DFT results

| Crystal | Space group | System | Method | Remark | Result | measured |
|---|---|---|---|---|---|---|
| Sc₃Pd₂Zn₃Ga | P-6, #174 | - | PBEsol+D3(BJ)-ATM | - | volume per atom 16.2 Å³/atom | - |
| C₄H₄N₈ | P2₁/c, #14 | at a pressure of 6 GPa | PET-MAD-S 1.6+D3(BJ) (machine-learned potential) | - | volume per atom 8.2 Å³/atom | C4H4N8 (P21/c) at ambient pressure: volume 10.52 Å³/atom (293 K, diffraction) |
| Zr₂AgAuHg₄ | Amm2, #38 | - | MACE-MPA-0 (machine-learned potential) | doubtful: it relaxed to a cell whose proportions differ from the given one's by over 8%; without LO-TO splitting | top zone-centre optical mode 150 cm⁻¹ | - |
| Co₆Al | R-3, #148 | - | MEAM (force field) | - | volume per atom 11.6 Å³/atom | - |